Calculated properties

| crystal | symmetry | system | method | remark | result | observed |
|---|---|---|---|---|---|---|
| rhombohedral ScGaO3 | R32 | - | DFT (PBEsol) | doubtful | hole mass (harmonic mean over directions) 1.404 m_e | - |
| trigonal MgCdZnTe3 | P3m1 | neutral Cd_{Te} center (next to 3 Mg and 1 Zn), 24-atom cell | r2SCAN meta-GGA | - | mean outward shift of the defect site's first shell of neighbours 0.088 Å; largest shift of a host atom 0.132 Å | - |
| tetragonal niobium arsenide | I41md | (110)-oriented surface, 6.1 Å film | DFT (PBEsol) | - | mean distance to the nearest neighbour 2.546 Å; distance between the film's outermost nuclei 5.008 Å; shortest distance between two atoms 2.444 Å | - |
| trigonal GaAl2P2As | P3m1 | Zn_{Al} center (next to 3 As and 1 P), 1 in 8 | DFT (PBE) | doubtful: it includes the strain energy of another functional's geometry | substitution energy 1.22 eV | - |
| trigonal InBPAs | P3m1 | neutral V_{In} center, 36-atom cell, from the pure elements | MACE-MPA-0 (machine-learned potential) | - | defect formation energy 0.63 eV | - |
| trigonal Ga2AlP3 | P3m1 | - | DFT (PBE) | - | lattice constant a 3.894 Å; lattice constant c 9.535 Å | - |
| CsCl-type MgSc | - | (110)-oriented surface, 7.6 Å film | DFT-LDA | - | surface energy 1.21 J/m² | - |
| rhombohedral silver chromium diselenide | R3m | neutral F_{i} center, under +1% of biaxial strain in the (0001) plane, 28-atom cell, from the pure elements | DFT (PBE) | - | defect formation energy -1.44 eV | - |
| AlGaP2 | P-4m2 | - | PET-MAD-S 1.6 (machine-learned potential) | - | energy of mixing from GaP and AlP in the F-43m structure 1.283 meV/atom | - |
| In5P2AsSb2 | R3m | (11-20) surface, 4.4 Å film | DFT (PBEsol) | - | ionization potential 5.09 eV | - |
| monoclinic InGa3PSb3 | Cm | - | MACE-MPA-0 (machine-learned potential) | - | volume 29.0 Å³ per atom | - |
| triclinic TiBrCl3 | P1 | - | HSE06 hybrid DFT | - | calculated band gap 3.20 eV | - |
| tetragonal Ba2ScSbO6 | P4/mmm | neutral V_{O} center (next to 2 Sb), 40-atom cell | HSE06 hybrid DFT | - | calculated widest gap near the Fermi level 1.907 eV; calculated gap between filled and empty levels 1.907 eV | undoped Ba2ScSbO6 (Fm-3m): band gap = 4.2 eV (powder, diffuse reflectance) |
| ilmenite cadmium metastannate | - | (0001)-oriented surface, 10.0 Å film | DFT (PBE) | - | ionization potential 6.40 eV | - |
| orthorhombic FeTeS | Pmn21 | (100)-oriented surface, 5.4 Å film | DFT (PBEsol) | doubtful | work function 4.80 eV | - |
| NaLiTa2O6 | R3 | neutral Na-on-Li antisite, 40-atom cell | HSE06@PBE | doubtful | calculated widest gap near the Fermi level 5.063 eV | - |
| cubic SiGe4C3 | P-43m | - | GFN1-xTB (tight binding) | - | volume 15.2 Å³ per atom | - |
| YScAl2N4 | P2/m | - | DFT-LDA | - | lattice constant a 5.286 Å; lattice constant b 3.095 Å; lattice constant c 5.361 Å | - |
| hexagonal Mn3Sn | P63/mmc | - | DFT (PBE) | - | largest spin moment on one atom 1.636 μB | ordered moment = 3 μB (for Mn, by neutron diffraction) |
| hexagonal hafnium nitride | P63/mmc | (10-10)-oriented surface, 8.2 Å film | rVV10 | - | work function 4.11 eV | HfN (Fm-3m): work function = 3.7 eV |
| Pb5SSe2Te2 | R3m | (010) surface, 6.6 Å film | PET-OMAD-S (machine-learned potential) | - | surface energy 0.51 J/m² | - |
| monoclinic Ga2AsP | Cm | (010)-oriented surface, 11.7 Å film | DFT (PBE) | - | calculated band gap 1.27 eV | bulk Ga2AsP (alloy, F-43m): band gap = 2.0 eV (300 K) |
| zinc-blende AlAs | F-43m | (110) surface, 10.0 Å film | vdW-DF | - | surface energy 0.80 J/m² | - |
| tetragonal Zr3GeO8 | I-42m | neutral V_{Zr} center (8-fold site), 24-atom cell | DFT (PBE) | doubtful | net spin moment of the cell 4 μB | - |
| orthorhombic CsGeBrI2 | Pmm2 | Se_{I} center (site 1 of 3), 25% Se | DFT (PBEsol) | - | lattice constant a 5.018 Å; lattice constant b 8.146 Å; lattice constant c 9.178 Å; mean distance from the doped site to its 2 nearest neighbours 2.579 Å; change in volume per atom -2.400 % | - |
| monoclinic MgZnCl4 | P2/m | free-standing 2D crystal, 2 layers | HSE06 hybrid DFT | - | calculated smallest direct gap 6.126 eV | - |
| orthorhombic NbV3O8 | Cmmm | neutral v_{O} center (site 2 of 3), 24-atom cell, from the pure elements | DFT (PBEsol) | - | defect formation energy 4.82 eV | - |
| rhombohedral TaNbMoP3 | R3 | Te_{P} center, 1 in 12 | DFT (PBEsol) | - | density of states within about 0.4 eV of the Fermi level 0.416 states/eV per atom | - |
| trigonal Ga4TeSeS2 | P3m1 | neutral Te_{i} center, 32-atom cell | r2SCAN meta-GGA | - | calculated widest gap near the Fermi level 0.471 eV; calculated gap between filled and empty levels 0.471 eV | - |
| orthorhombic AlIn3P2AsSb | Pmm2 | - | DFT (PBE) | doubtful | shear modulus (Hill average) 28.24 GPa; Young's modulus (Hill average) 71.92 GPa; Poisson's ratio (Hill average) 0.273; Vickers hardness (empirical estimate) 4.265 GPa; longitudinal speed of sound in a polycrystal 4.387 km/s; transverse speed of sound in a polycrystal 2.451 km/s | - |
| Zn2Ti3O8 | R-3m | (0001) surface, 4.7 Å film | RPBE | - | electron affinity 3.56 eV | - |
| orthorhombic PtPdSi2 | Pmc21 | (110)-oriented surface, 9.2 Å film | DFT (PBEsol) | - | work function 4.87 eV | - |